First-principles data

Sn₄Ge₂HfSiO₁₆ [Fmmm], +1.2% shear deformation between [001] and [010] | LAK | computed electronic band gap 2.50 eV
ScCoBC [P4mm] | rVV10 | computed electronic band gap 0.00 eV
CSi7 [R3m] | GFN1-xTB (tight binding) (remark: doubtful: so small a gap may close between the k-points) | computed electronic band gap 0.10 eV
V₅MoN₆ [P6̄m2], keeping the Nb₅MoN₆ lattice | r2SCAN | computed electronic band gap 0.00 eV
InBi [Immm], -0.5% strain applied along the [100] axis | PBE | computed electronic band gap 0.00 eV
MoFeCo₂P₂ [P6̄2m] | PBE | computed electronic band gap 0.00 eV
LiNbS₃ [C2/m] | PBE | computed electronic band gap 0.45 eV
ordered GaAs₀.₅P₀.₅ [P3m1] | HSE06@PBE | computed electronic band gap 1.72 eV [expt.: GaAs0.5P0.5 (alloy, F-43m): band gap = 2.0 eV (300 K)]
PbAl2ZrO6 [P4/mmm] | HSE06 | computed electronic band gap 3.00 eV
InGa2Al3N6 [Cm], at 16 GPa | PW91 | computed electronic band gap 2.41 eV
MoSeTe [P6̄m2] | HSE03 | computed electronic band gap 0.79 eV
Sn5S2SeTe2 [I4mm], at 4.5 GPa | LDA | computed electronic band gap 0.00 eV